{"compound": "Co5PdPt2", "space_group": "R3m", "method": "r2SCAN", "computed energy gap [eV]": 0.00}
{"compound": "FeCo2Ga", "space_group": "Fm-3m", "system": "at 1.5 GPa", "method": "WC", "computed energy gap [eV]": 0.00, "experiment": "FeCo2Ga (Fm-3m) at ambient pressure: band gap = 0 eV (metallic, no gap)"}
{"compound": "WNi3", "space_group": "Pmmn", "method": "HSE03", "computed energy gap [eV]": 0.00}
{"compound": "ordered In0.75Ga0.25S", "space_group": "Cm", "method": "HSE06+D3(BJ)", "computed energy gap [eV]": 1.75}
{"compound": "MgCd2HgS4", "space_group": "I-42m", "method": "r2SCAN+D3(BJ)", "computed energy gap [eV]": 1.61}
{"compound": "CdHg3Zn3Te7", "space_group": "R3m", "method": "PBEsol", "computed energy gap [eV]": 0.00}
{"compound": "Y4Pt3Ga", "space_group": "Pmm2", "system": "-1% biaxial strain in the (001) plane", "method": "HISS+SOC", "computed energy gap [eV]": 0.00}
{"compound": "Sc2Ti2Ni7Pd5", "space_group": "I-42m", "system": "ε_biax = -3% in the (001) plane", "method": "PBEsol", "computed energy gap [eV]": 0.00}
{"compound": "Ti2Co", "space_group": "I4/mmm", "system": "+1.2% uniaxial strain along [110]", "method": "PBEsol", "computed energy gap [eV]": 0.00, "experiment": "unstrained Ti2Co (Fd-3m): band gap = 0 eV (a metal, no gap)"}
{"compound": "ErZrCo2", "space_group": "Fm-3m", "system": "ε_biax = -1.5% in the (110) plane", "method": "HSE06", "computed energy gap [eV]": 0.00}
{"compound": "Pb4SnS5", "space_group": "R-3m", "system": "+2.25% shear strain between [11-20] and [1-100]", "method": "HSE06", "computed energy gap [eV]": 0.48, "experiment": "unstrained Pb0.8Sn0.2S (alloy, Pnma): band gap = 1.22 eV (295 K, diffuse reflectance)"}
{"compound": "Zr2PdCu3Al2", "space_group": "P3m1", "method": "HSE06", "computed energy gap [eV]": 0.00}
{"compound": "Ti4Si2CN", "space_group": "P-3m1", "method": "optB88-vdW", "computed energy gap [eV]": 0.00}
{"compound": "HfTi7N8O4", "space_group": "Imm2", "method": "DD-PBE0", "computed energy gap [eV]": 1.63}
{"compound": "yavapaiite-type SrGeP2O8", "space_group": "C2/m", "system": "ε_biax = -1.2% in the (001) plane", "method": "LDA", "computed energy gap [eV]": 4.59}
{"compound": "Ag2HgSiS4", "space_group": "Pmn21", "system": "(001)-plane biaxial strain: -4.5%, cell clamped out of plane", "method": "PBE0", "computed energy gap [eV]": 2.58}
{"compound": "powellite (CaMoO4)", "system": "ε_biax = +1% in the (001) plane", "method": "HSE06@PBE", "computed energy gap [eV]": 5.22, "experiment": "unstrained CaMoO4 (I41/a): band gap = 4.76 eV (single crystal, optical absorption edge)"}
{"compound": "Ga2Al2AsSb3", "space_group": "Fmm2", "system": "Amm2 order", "method": "HSE06", "computed energy gap [eV]": 1.00}
{"compound": "Ga2Si2O7", "space_group": "C2/m", "method": "HSE06", "computed energy gap [eV]": 5.69}
{"compound": "Mo2As2P", "space_group": "Amm2", "method": "HSE06", "computed energy gap [eV]": 0.00}
{"compound": "CdHgS2", "space_group": "P21/m", "method": "HSE06", "computed energy gap [eV]": 1.49}
{"compound": "AlIn5N5As", "space_group": "P-6m2", "method": "HSE06+D3(BJ)", "computed energy gap [eV]": 0.00}
{"compound": "C9H8BrNO", "space_group": "P-1", "system": "at 6 GPa", "method": "HSE06+D3(BJ)", "computed energy gap [eV]": 3.81}
{"compound": "Ge7Si2C", "space_group": "R3m", "method": "MS2", "computed energy gap [eV]": 0.00}
{"compound": "W2Co2NiRh", "space_group": "C2", "system": "ε_biax = +1.6% in the (001) plane", "method": "PBEsol", "computed energy gap [eV]": 0.00}
{"compound": "CsNa2SbSe4", "space_group": "I-42m", "method": "PBEsol+D3(BJ)", "computed energy gap [eV]": 1.69}
{"compound": "ordered Sn0.75Ge0.25O2", "space_group": "Immm", "system": "with the lattice vectors of V3GeO8", "method": "HSE06", "computed energy gap [eV]": 4.98}
{"compound": "C7H6N4Se3", "space_group": "P-1", "system": "with the lattice vectors of C7H6N4S3", "method": "HSE12s", "computed energy gap [eV]": 2.19}
{"compound": "HfTiGa4Al6", "space_group": "I-42m", "method": "rev-vdW-DF2", "computed energy gap [eV]": 0.00}
{"compound": "H-type La2Si2O7", "system": "uniaxially strained by +1.6% along [010], zero transverse strain", "method": "TASK", "computed energy gap [eV]": 6.02}
{"compound": "Na2HCl", "space_group": "P4/mmm", "method": "LDA", "computed energy gap [eV]": 2.95}
{"compound": "TiCoPtCu", "space_group": "Pmmm", "system": "at 6 GPa", "method": "HSE12s", "computed energy gap [eV]": 0.00}